First-principles data

| crystal | symmetry | system | method | result | observed |
|---|---|---|---|---|---|
| 2H-silver | - | under uniaxial strain of +1% in the [0001] direction | DFT-PBE | unit-cell edge length a 2.928 Å; cell length c 4.830 Å; D_calc 9.987 g/cm3; mean nearest-neighbour (NN) spacing 2.928 Å; shortest Ag–X distance (X in the first shell) 2.928 Å; d_max from Ag to its first coordination shell 2.948 Å | unstrained Ag (Fm-3m): density = 10490 kg/m³ (>99% pure); unstrained Ag (P63/mmc): a = 2.93, c = 4.79 Å (diffraction) |
| tetragonal ScTaO4 (scandium tantalate) | P-4m2, No. 115 | at p = 7.5 GPa | DFT (LDA) | unit-cell edge length a 3.419 Å; cell length c 4.992 Å; D_calc 8.249 g/cm3; relative volume variation -3.201 % | - |
| La2BiO2 | I4/mmm | - | DFT-r2SCAN | unit-cell edge length a 4.074 Å; cell length c 14.22 Å; D_calc 7.299 g/cm3; mean nearest-neighbour (NN) spacing 2.639 Å | a = 4.084 Å (powder) |
| monoclinic AlInSc2N4 | C2/m, No. 12 | - | DFT-PBE | unit-cell edge length a 10.35 Å; unit-cell edge length b 3.180 Å; cell length c 5.527 Å; D_calc 5.344 g/cm3; mean nearest-neighbour (NN) spacing 2.176 Å; conventional unit-cell parameter β 100.6 deg | - |
| orthorhombic FeCs2Ge2O6 | C222_1, No. 20 | - | PBE+U | unit-cell edge length a 7.133 Å; unit-cell edge length b 10.39 Å; cell length c 11.16 Å | - |
| WMoN3F3 | Cm | -1.2% biaxial strain in the (100) plane | DFT-PBEsol | unit-cell edge length a 7.831 Å; unit-cell edge length b 7.889 Å; cell length c 3.896 Å; D_calc 5.227 g/cm3; mean nearest-neighbour (NN) spacing 1.852 Å; shortest N–X distance (X in the first shell) 1.703 Å | - |
| rhombohedral ordered Ta0.2Nb0.8N | R-3m, No. 166 | - | DFT-PBE | unit-cell edge length a 3.128 Å; cell length c 38.27 Å; D_calc 9.566 g/cm3; mean nearest-neighbour (NN) spacing 2.201 Å | - |
| B2 CdAu | - | - | DFT-PBE | unit-cell edge length a 3.387 Å; D_calc 13.23 g/cm3; mean nearest-neighbour (NN) spacing 2.933 Å | a = 3.34 Å (CsCl type); CdAu (trigonal, P31m): density = 14.02 g/cm³ (298 K, X-ray density, X-ray diffraction) |
| anti-K2NiF4-type Sr4P2O | - | +3% biaxial strain parallel to (001) | DFT-PBE | unit-cell edge length a 4.969 Å; cell length c 15.79 Å; D_calc 3.648 g/cm3; mean nearest-neighbour (NN) spacing 2.717 Å; shortest P–X distance (X in the first shell) 3.008 Å; d_max from P to its first coordination shell 3.575 Å | unstrained Sr4P2O (I4/mmm): a = 4.794 Å |
| orthorhombic AlCuAgPt | Pmmm, No. 47 | at p = 9 GPa | DFT-PBEsol | unit-cell edge length a 3.518 Å; unit-cell edge length b 3.825 Å; cell length c 4.020 Å; D_calc 12.08 g/cm3; mean nearest-neighbour (NN) spacing 2.599 Å; shortest Cu–X distance (X in the first shell) 2.599 Å | - |
| monoclinic Al2InP3 | Cm, No. 8 | - | DFT-PBEsol | unit-cell edge length a 14.69 Å; unit-cell edge length b 3.951 Å; cell length c 9.433 Å; D_calc 3.299 g/cm3; mean nearest-neighbour (NN) spacing 2.392 Å; conventional unit-cell parameter β 105.7 deg | - |
| hexagonal boron nitride | - | - | r2SCAN+rVV10 | unit-cell edge length a 2.501 Å; cell length c 6.532 Å; D_calc 2.329 g/cm3; mean nearest-neighbour (NN) spacing 1.444 Å; shortest B–X distance (X in the first shell) 1.444 Å; d_max from B to its first coordination shell 1.444 Å | a = 2.5, c = 6.6 Å (hexagonal (h-BN)), density = 2.27 g/cm³ (h-BN) |
| orthorhombic Ni9W3Sm | Imm2, No. 44 | - | DFT-PBE | unit-cell edge length a 4.712 Å; unit-cell edge length b 8.592 Å; cell length c 8.546 Å | - |
| rhombohedral SrGeO3 (strontium germanate) | R32, No. 155 | at p = 5 GPa | DFT-PBE | unit-cell edge length a 5.693 Å; cell length c 13.55 Å; D_calc 5.454 g/cm3; mean nearest-neighbour (NN) spacing 2.032 Å; shortest O–X distance (X in the first shell) 1.944 Å; d_max from O to its first coordination shell 2.005 Å | SrGeO3 (triclinic, P-1) at ambient pressure: density = 4.47 g/cm³ (direct density measurement) |
| trigonal tellurium | - | under uniaxial strain of -1.6% in the [11-20] direction | DFT-PBEsol | unit-cell edge length a 4.292 Å; cell length c 5.978 Å; D_calc 6.735 g/cm3; mean nearest-neighbour (NN) spacing 2.905 Å; shortest Te–X distance (X in the first shell) 2.904 Å; d_max from Te to its first coordination shell 2.908 Å | unstrained Te (hexagonal, P3121): a = 4.457, c = 5.927 Å; unstrained Te (hexagonal-rhombohedral, metallic, P3121): density = 6.24 g/cm³ |
| NiAl7 | P-6m2 | +2.25% biaxial strain in the (0001) plane | DFT-PBEsol | unit-cell edge length a 2.894 Å; cell length c 17.34 Å; D_calc 3.269 g/cm3; mean nearest-neighbour (NN) spacing 2.690 Å; shortest Al–X distance (X in the first shell) 2.444 Å; d_max from Al to its first coordination shell 2.894 Å | - |
| pyrophanite (manganese titanate) | R-3, No. 148 | - | DFT-PBE | unit-cell edge length a 5.142 Å; cell length c 14.33 Å; D_calc 4.579 g/cm3; mean nearest-neighbour (NN) spacing 1.934 Å; shortest Ti–X distance (X in the first shell) 1.894 Å; d_max from Ti to its first coordination shell 2.117 Å | a = 5.137 Å (ilmenite, 298 K), density = 4.54 g/cm³ (pyrophanite) |
| triclinic V2NiNa2O7 | P1, No. 1 | - | PBE+U | unit-cell edge length a 5.146 Å; unit-cell edge length b 8.464 Å; cell length c 8.464 Å | - |
| WMoO6 | P4mm | -2.4% biaxial strain in the (001) plane | DFT-PBEsol | unit-cell edge length a 5.177 Å; D_calc 5.705 g/cm3; mean nearest-neighbour (NN) spacing 1.795 Å; d_max from Mo to its first coordination shell 1.862 Å | - |
| trigonal ReMoS2Te2 | P3m1, No. 156 | under uniaxial strain of +1.6% in the [0001] direction | PBE+D3(BJ) | unit-cell edge length a 3.276 Å; cell length c 13.08 Å; D_calc 8.214 g/cm3; mean nearest-neighbour (NN) spacing 2.507 Å; shortest Re–X distance (X in the first shell) 2.363 Å; d_max from Re to its first coordination shell 2.363 Å | - |
| monoclinic hafnia | P2_1/c, No. 14 | +3% biaxial strain parallel to (001) | DFT-PBEsol | unit-cell edge length a 5.230 Å; unit-cell edge length b 5.311 Å; cell length c 5.135 Å; D_calc 9.976 g/cm3; mean nearest-neighbour (NN) spacing 2.104 Å; shortest Hf–X distance (X in the first shell) 2.075 Å | HfO2 (P21/c): a = 5.116, b = 5.172, c = 5.295 Å (on the paper's own axes); unstrained HfO2 (monoclinic, P21/c): density = 10.3 g/cm³ (powder) |
| Sb4Ga2Se6Te3 | - | sheet | DFT-PBE | unit-cell edge length a 4.088 Å; unit-cell edge length b 20.10 Å; mean nearest-neighbour (NN) spacing 2.618 Å; geometric thickness (center to center of the outermost atoms) 8.941 Å; shortest Se–X distance (X in the first shell) 2.407 Å; d_max from Se to its first coordination shell 3.060 Å | - |
| orthorhombic TiSi (titanium monosilicide) | Cmmm, No. 65 | - | DFT (LDA) | unit-cell edge length a 3.586 Å; unit-cell edge length b 4.087 Å; cell length c 3.766 Å; D_calc 4.569 g/cm3; mean nearest-neighbour (NN) spacing 2.600 Å | TiSi (orthorhombic, Pnma): density = 4.34 g/cm³ (printed as specific gravity) |
| rhombohedral WHfC2 | R-3m, No. 166 | +1.2% biaxial strain parallel to (11-20) | DFT-r2SCAN | unit-cell edge length a 3.189 Å; cell length c 15.74 Å; D_calc 14.02 g/cm3; mean nearest-neighbour (NN) spacing 2.228 Å; shortest W–X distance (X in the first shell) 2.210 Å; d_max from W to its first coordination shell 2.233 Å | - |
| cubic Gd3RbF10 | Fm-3m, No. 225 | - | PBE+U | unit-cell edge length a 11.94 Å | - |
| LaZn2 | Imma | - | DFT-r2SCAN | unit-cell edge length a 4.675 Å; unit-cell edge length b 7.627 Å; cell length c 7.418 Å; D_calc 6.773 g/cm3; mean nearest-neighbour (NN) spacing 2.794 Å; shortest Zn–X distance (X in the first shell) 2.620 Å | a = 4.689, b = 7.638, c = 7.593 Å (diffraction, on the paper's own axes) |
| antifluorite Mg2Ge | Fm-3m | - | DFT-r2SCAN | unit-cell edge length a 6.367 Å; D_calc 3.120 g/cm3; mean nearest-neighbour (NN) spacing 2.757 Å | a = 6.392 Å (fluorite type (C1)), density = 3.08 g/cm³ (antifluorite) |
| HfSi | P63/mmc | at 4.5 GPa | DFT-PBE | unit-cell edge length a 3.675 Å; cell length c 6.631 Å; D_calc 8.844 g/cm3; mean nearest-neighbour (NN) spacing 2.693 Å; shortest Hf–X distance (X in the first shell) 2.693 Å; d_max from Hf to its first coordination shell 2.693 Å | HfSi (FeB type, Pnma) at ambient pressure: density = 10.27 g/cm³ |
| orthorhombic SnTiBa2O6 | Pmm2, No. 25 | - | DFT-PBE | unit-cell edge length a 4.104 Å; unit-cell edge length b 8.146 Å; cell length c 4.187 Å; D_calc 6.373 g/cm3; mean nearest-neighbour (NN) spacing 2.148 Å | - |
| tetragonal Co6FeMn | P4/mmm, No. 123 | - | DFT-PBEsol | unit-cell edge length a 3.462 Å; cell length c 6.925 Å; D_calc 9.289 g/cm3; mean nearest-neighbour (NN) spacing 2.431 Å; shortest Fe–X distance (X in the first shell) 2.448 Å; d_max from Fe to its first coordination shell 2.472 Å | - |
| trigonal Se (selenium) | P3_121, No. 152 | -3% biaxial strain parallel to (0001) | PBE+D3(BJ) | unit-cell edge length a 3.944 Å; cell length c 5.220 Å; D_calc 5.595 g/cm3; mean nearest-neighbour (NN) spacing 2.457 Å; shortest Se–X distance (X in the first shell) 2.457 Å; d_max from Se to its first coordination shell 2.457 Å | unstrained Se (grey, P3121): density = 4810 kg/m³; unstrained Se (γ, hexagonal, P3121): a = 4.36 Å |
| rhombohedral InBP2 | R3m, No. 160 | +1.2% biaxial strain parallel to (0001) | DFT-PBEsol | unit-cell edge length a 3.672 Å; cell length c 18.69 Å; D_calc 4.280 g/cm3; mean nearest-neighbour (NN) spacing 2.125 Å; shortest P–X distance (X in the first shell) 1.933 Å; d_max from P to its first coordination shell 2.200 Å | - |